Calculated properties

formula, symmetry, measured, functional, modulus of elasticity in shear [GPa], elastic modulus (E) [GPa]
CaInGaO4, Pnma, -, r²SCAN, 52, 135
Cu3AuGaAl3O8, R-3m, -, r²SCAN, 83, 218
Ag2Hg2SiSe3S2, P1, -, r²SCAN, 13, 35
Li2BeGeSe4, Pmn2_1, -, r2SCAN+rVV10, 19, 50
CsCdAs, P6_3/mmc, -, r2SCAN+rVV10, 19, 47
Ba3Nb2VO9, P-3m1, -, r²SCAN, 98, 241
CsLa3Te4, R-3m, -, r2SCAN+rVV10, 19, 49
ZrTiO4, P2/c, "ZrTiO4 (alloy, Pbcn): Young's modulus = 161 GPa (impulse excitation on ceramics of several porosities)", r²SCAN, 47, 130
NaGaGe, P4/nmm, -, r2SCAN+rVV10, 17, 44
Ni2Si3, P6_3/mmc, -, r²SCAN, 71, 187
HfTi3O8, P-1, -, r2SCAN+rVV10, 61, 164
ZnP6ON10, C2/m, -, r2SCAN+rVV10, 106, 265
TaNCl2, C2/m, -, r2SCAN+rVV10, 21, 51
Ni2PtAl3, P-3m1, -, r²SCAN, 62, 167
CsK2Pd4Sn2, Fmm2, -, GGA-PBEsol, 6, 16
orthorhombic antiperovskite Ba3GeO, -, -, r2SCAN+rVV10, 23, 59
Ge3Sb2O9, P6_3/m, -, r²SCAN, 27, 65
Rb3Al11O18, P-3m1, -, r2SCAN+rVV10, 52, 136
As4O8, C2/c, -, r2SCAN+rVV10, 13, 32
Ba3Y4O9, R32, -, r²SCAN, 50, 131
LaSiO3F, P-62c, -, r²SCAN, 47, 124
TlAgCd2Se4, Pmn2_1, -, r2SCAN+rVV10, 12, 34
Mn5Co8Ir2Si5, I4/m, -, r²SCAN, 122, 312
RbKPdTeO5, P-1, -, r²SCAN, 14, 38